Computed values

When Mg2YAg3 (P4/mmm, no. 123) is calculated with r2SCAN, the ρλ along the c-axis is 12.63 10⁻¹⁶ Ω m².

We ran r2SCAN-L on TaNiCuZn (F-43m, no. 216) and found that its heat of formation is -0.10 eV per atom.

We ran r2SCAN on HfMoSi4C6 (Pmm2) and found that its density of states within about 0.4 eV of the Fermi energy is 0.176 states/eV per atom.

When Pt3Au2Cu (P-3m1, no. 164) is calculated with OFR2, the V/N is 15.2 Å^3/atom.

We ran r2SCAN on SrO (strontium monoxide) (P63mc, no. 186) and found that its ρ is 3.962 g/cc, its average nearest-neighbor distance is 2.410 Å, its unit cell dimension a is 4.002 Å, its c is 12.52 Å and its mean distance between the Sr site and its first-shell neighbors is 2.575 Å. Measurements on SrO (Fm-3m) find a density of 5.009 g/cm³ (298 K).

When Ga3AlSb4 (P3m1, no. 156) is calculated with LDA, the V/N is 27.9 Å^3/atom.

When Zr2C (dizirconium carbide) (P42/mnm, no. 136) is calculated with HSE06, the density of states within about 0.2 eV of the Fermi energy is 0.501 states/eV per atom.

When Sr3Ca2Bi2O2 (P-4m2, no. 115) is calculated with HSE06, the wavenumber of the lowest-lying optical phonon at the Brillouin zone centre (negative if imaginary) is -54.32 cm-1.

When LuMo5 (P4/mmm, no. 123) (-1% uniaxial deformation along [100]) is calculated with PBEsol, the density of states within about 0.2 eV of the Fermi energy is 0.741 states/eV per atom, the strain energy per atom is 1.613 meV atom⁻¹ and the uniaxial stress (tension positive) is -3.039 GPa.

We ran PBEsol on Si3CO8 (C2) and found that its ρ is 2.641 g/cc, its average nearest-neighbor distance is 1.524 Å, its unit cell dimension a is 6.578 Å, its unit cell dimension b is 6.567 Å, its c is 6.529 Å and its β (conventional cell) is 90.35 degrees.

We ran r2SCAN on In3Ga2As5 (R3m) and found that its wavenumber of the lowest-lying optical phonon at the Brillouin zone centre (negative if imaginary) is 34.88 cm-1.

We ran HSE06 on NaKZnS2 (P3m1, no. 156) and found that its calculated band gap Eg is 1.30 eV.

When Ru2Ni4Al3Ge3 (I4/mmm, no. 139) is calculated with SevenNet-0 (machine-learned potential), the highest Γ-point phonon frequency of the simulation cell is 306.7 cm-1.

When YLu5WO12 (P1, no. 1) is calculated with HSE06+BSE (remark: doubtful), the binding energy of the first direct exciton is 0.911 eV and the refractive index at λ = 589 nm from the Bethe–Salpeter equation is 2.097.

We ran PBEsol on PbO2 (plumbic oxide) (I41/amd, no. 141) (remark: without LO-TO splitting) and found that its highest optical phonon frequency at Γ is 605 cm-1. When PbO2 (P42/mnm) is measured, the highest zone-centre phonon is 653 cm⁻¹ (Raman).

When WPt2SSe5 (P3m1) is calculated with optB88-vdW (remark: without LO-TO splitting), the highest optical phonon frequency at Γ is 317 cm-1.

We ran r2SCAN on Pt3TeSe5 (P3m1, no. 156) (remark: doubtful: it includes the strain energy of another functional's geometry) and found that its heat of formation is -0.42 eV per atom.

We ran HSE06 on ZrSnO4 (I41md, no. 109) and found that its heat of formation is -2.58 eV per atom.

We ran PBEsol on CoNi5 (Cmmm) and found that its wavenumber of the lowest-lying optical phonon at the Brillouin zone centre (negative if imaginary) is 193.6 cm-1.

We ran PBEsol on SrLu2Se4 (Fd-3m) and found that its calculated minimum direct energy gap is 2.239 eV.

When IrPdGe4 (P4/mmm, no. 123) is calculated with PBEsol, the bulk modulus K is 134 GPa.

When Y3SbTe2 (P-3m1, no. 164) is calculated with r2SCAN, the V/N is 29.5 Å^3/atom.

We ran mBJ on KCdSb (P63/mmc, no. 194) and found that its directionally averaged hole effective mass (harmonic mean) is 0.132 m_e.

We ran WC on Rb2LiBiCl6 (Fm-3m, no. 225) (remark: doubtful: it includes the strain energy of another functional's geometry) and found that its heat of formation is -1.61 eV per atom.